Simulation summary

Calculations on In substituting for Ag in B11 TiAg (P4/nmm) (6.25% In) with r2SCAN yield a lattice parameter a of 2.909 Å, a lattice parameter c of 8.164 Å, a ⟨dNN⟩ (dopant site, 12-fold coordination) of 2.949 Å and a ΔV_atom/V_atom of 0.827 %.

Calculations on the HfTaC2 (10-10) surface (R-3m) (3.7 Å slab) with PBE yield a vacuum work function of 3.3 eV.

Calculations on the Ta2O5 (110) surface (Cmmm) (7.3 Å slab) with PBE yield a calculated direct gap Eg,dir of 3.530 eV. As measured, bulk Ta2O5 (Amm2) has a band gap of 4.0 eV (powder, diffuse reflectance).

Calculations on Ni3PtO8 (P-3m1) with rev-vdW-DF2 yield an ω_max(Γ) of the simulation cell of 611.0 1/cm, an energy relative to the composition-weighted average of NiO2 and PtO2 in their P-3m1 forms of 18.05 meV/atom and a hole eff. mass (directional harmonic avg.) of 2.920 mₑ.

With PBEsol+D3(BJ), we obtain for InGa2PSb2 (I-4m2) a calculated bandgap energy of 0.0 eV.

With HSE06, we obtain for TaTe4 (P4/mcc) a calculated bandgap energy of 0.0 eV. Measurements on it find a band gap of 0 eV (metallic, no gap).

Calculations on TiPdGe (P31m) with PBE+rVV10L yield a density of states within about 0.4 eV of the Fermi energy of 0.630 states/eV per atom.

Calculations on a freestanding sheet of SbVTeSe3 with PBE yield a total magnetic moment per atom of 0.2 μB per atom.

Calculations on Si3GeO8 (C2) with PBEsol (remark: doubtful: it includes the strain energy of another functional's geometry) yield a ΔEf of -2.5 eV/atom.

Calculations on the Ni2Cu5 (100) surface (C2/m) (7.9 Å slab) with AM05 yield a vacuum work function of 4.4 eV.

Calculations on a freestanding sheet of Mo3Se4 (R-3m) (1 layer thick) with optB88-vdW (remark: doubtful: it includes the strain energy of another functional's geometry) yield a ΔEf of 0.0 eV/atom.

With WC, we obtain for Sn on the Sc site (Sn_Sc) in ScInAl2N4 (I-4) (sublattice concentration 1/4) a calculated largest gap near EF of 2.160 eV and a calculated ε(lowest unoccupied) − ε(highest occupied) of 0.000 eV.